AlSb (aluminum antimonide) in F$\bar{4}$3m, #216, under biaxial strain of +1% in the (001) plane by PBEsol on HSE06 bands+SOC → electron mobility averaged over all directions at 300 K 539.2 cm²/(V s), electron mobility at 300 K averaged over directions in the strained plane 722.0 cm²/(V s), μ$_e$ at 300 K (⊥ strained plane) 173.6 cm²/(V s), one-third of the trace of the hole mobility tensor at 300 K 693.8 cm²/(V s), mean μ$_p$ within the strained plane at T = 300 K 601.3 cm²/(V s), mobility of holes along the normal to the strained plane at T = 300 K 878.8 cm²/(V s) [experiment: unstrained AlSb (cubic, F-43m): electron mobility 200 cm²/(V s) (300 K); unstrained AlSb (zincblende, F-43m): hole mobility 400 cm²/(V s) (300 K)]
rhombohedral perovskite potassium niobium oxide, (0001) in-plane biaxial strain of -2.25%, no out-of-plane cell relaxation by DFT (PBEsol) → average electron effective mass 0.50 m_0
ZnHgMgTe$_3$ in P3m1, #156 by DFT (PBEsol) → mean atomic volume 32 Å³ per atom
B$_2$AsSb in R3m, #160, +0.75% [0001] uniaxial strain by RPBE → mean atomic volume 17 Å³ per atom
Pd in Fm-3m by PET-OMAD-S (machine-learned potential) → polycrystalline P-wave velocity 4.526 km/s, polycrystalline shear wave velocity 1.631 km/s, elastic Debye temperature θ$_D$ 226.0 K [experiment: longitudinal speed of sound 4.599 km/s (298 K, quasi-isotropic), transverse speed of sound 1900 m/s (fcc), Debye temperature 274 K (bulk value)]
ordered NbAs$_{0.5}$P$_{0.5}$ in P$\bar{6}$m2, #187 by DFT (PBEsol) → ΔH$_f$ -0.9 eV atom⁻¹
AlCu in P$\bar{6}$m2, #187 by PET-OMat-S (machine-learned potential) → ΔH$_f$ -0.1 eV atom⁻¹ [experiment: AlCu (C2/m): formation enthalpy -9.5 kcal/mol (298 K)]
GaBP$_2$ in R3m, #160 by DFT (PBE) → average electron effective mass 0.32 m_0
Ca$_3$BN$_3$ in P4/mmm, #123, (001) in-plane biaxial strain of -3.6%, no out-of-plane cell relaxation by MS2 → ΔE vs. the undeformed cell 31.74 meV atom⁻¹, mean in-plane stress σ$_∥$ (positive = tensile) -9.987 GPa
wurtzite MgSe in P63mc by PET-OMat-S (machine-learned potential) → mean atomic volume 27 Å³ per atom
double perovskite InNaCs$_2$F$_6$ by DFT (PBEsol) → shear modulus (VRH average) 20.01 GPa, Young's modulus (Voigt–Reuss–Hill average) 51.26 GPa, second-order elastic constant C$_{11}$ 64.56 GPa, second-order elastic constant C$_{12}$ 26.09 GPa, second-order elastic constant C$_{44}$ 20.55 GPa
ordered AlP$_{0.5}$Sb$_{0.5}$ in P$\bar{4}$m2, #115, +2.4% [110] uniaxial strain by PBEsol+D3(BJ) → mean atomic volume 24 Å³ per atom
AlB2-type zirconium diboride by SCAN → near-Fermi-level density of states (DOS, window half-width ≈ 0.2 eV) 0.101 states/eV per atom
hexagonal titanium diboride by LAK → near-Fermi-level density of states (DOS, window half-width ≈ 0.4 eV) 0.131 states/eV per atom
GaSrSiH in P3m1, #156, under biaxial strain of +3.6% in the (0001) plane by DFT (PBEsol) (remark: doubtful) → mean nearest-neighbor separation 2.132 Å, d$_{min}$(H–first shell) 1.747 Å, largest H–ligand distance in the first coordination shell 1.747 Å
hcp Cd in P63/mmc, +1.6% uniaxial strain along [0001], other dimensions held by DFT (PBEsol) → intrinsic resistivity at 300 K 13 μΩ·cm [experiment: unstrained Cd (hcp, P63/mmc): resistivity 7.3 μΩ cm]
Li$_2$O (lithia) in Fm$\bar{3}$m, #225, (001) in-plane biaxial strain of -3%, no out-of-plane cell relaxation by PBE+D3 → ΔE vs. the undeformed cell 10.74 meV atom⁻¹, mean in-plane stress σ$_∥$ (positive = tensile) -7.660 GPa
Os in P63/mmc by SevenNet-l3i5 (machine-learned potential) (remark: without LO-TO splitting) → highest-frequency Γ mode without LO–TO splitting 193 cm-1
AgTi$_2$ in I4/mmm, #139 by DFT-LDA → mean atomic volume 16 Å³ per atom
Cd$_2$HgS$_3$ in P3m1, #156 by DFT-LDA → ΔH$_f$ -0.5 eV atom⁻¹
BPSe4 in I-4 by DFT-LDA → computed minimum direct band gap 1.367 eV
antifluorite potassium selenide by PET-OMAD-S (machine-learned potential) → B$_0$ 16 GPa
α-Ti in P63/mmc, at 10 GPa by SCAN → mean atomic volume 16 Å³ per atom [experiment: Ti (P63/mmc) at ambient pressure: volume 17.66 Å³/atom (diffraction)]
RbO2 in I4/mmm, on the lattice of BaO2 by DFT (PBEsol) → near-Fermi-level density of states (DOS, window half-width ≈ 0.2 eV) 1.758 states/eV per atom, mean magnitude of the group velocity on the Fermi surface 1.206 10⁵ m/s, second-order elastic constant C$_{11}$ 81.09 GPa, second-order elastic constant C$_{12}$ 90.33 GPa, second-order elastic constant C$_{13}$ 12.85 GPa, second-order elastic constant C$_{33}$ 104.7 GPa
zinc-blende InP in F-43m, +2% biaxial strain in the (111) plane, other dimensions held by DFT (PBEsol) → mean nearest-neighbor separation 2.567 Å, d$_{min}$(P–first shell) 2.567 Å, largest P–ligand distance in the first coordination shell 2.584 Å
Ga4P3As in P-4m2 by DFT (PBEsol) → static relative permittivity 13
sudburyite (PdSb) in P63/mmc, +1% biaxial strain in the (0001) plane by DFT (PBEsol) → ρ$_{0λ}$ within the basal plane 9.672 10⁻¹⁶ Ω m², c-axis resistivity scaling figure of merit (ρ$_{0λ}$) 10.28 10⁻¹⁶ Ω m², ΔE vs. the undeformed cell 2.194 meV atom⁻¹, mean in-plane stress σ$_∥$ (positive = tensile) 1.661 GPa
KLaS$_2$ (potassium lanthanum sulfide) in R$\bar{3}$m, #166 by TASK → orientationally averaged effective hole mass (harmonic average) 0.948 m_0
beta-silicon carbide, (001) in-plane biaxial strain of -3.6%, no out-of-plane cell relaxation by GFN1-xTB (tight binding) → average electron effective mass 0.42 m_0 [experiment: unstrained SiC (zincblende, F-43m): electron mass 0.31 m_e]
vacancy-ordered double perovskite rubidium hexachlorozirconate in Fm$\bar{3}$m, #225, constrained to the Rb$_2$TiCl$_6$ lattice by r2SCANh → computed minimum direct band gap 4.722 eV
stishovite (SiO2) in P42/mnm, -1.2% uniaxial strain along [110] by PET-OMAD-S (machine-learned potential) → mean atomic volume 8 Å³ per atom [experiment: unstrained SiO2 (P42/mnm): volume 7.77 Å³/atom (diffraction)]
C54 TiSi2 in Fddd, +1.5% uniaxial strain along [010], other dimensions held by DFT (PBEsol) → computed band gap 0.0 eV [experiment: unstrained TiSi2 (face-centred orthorhombic, Fddd): band gap 0 eV (a metal, no gap)]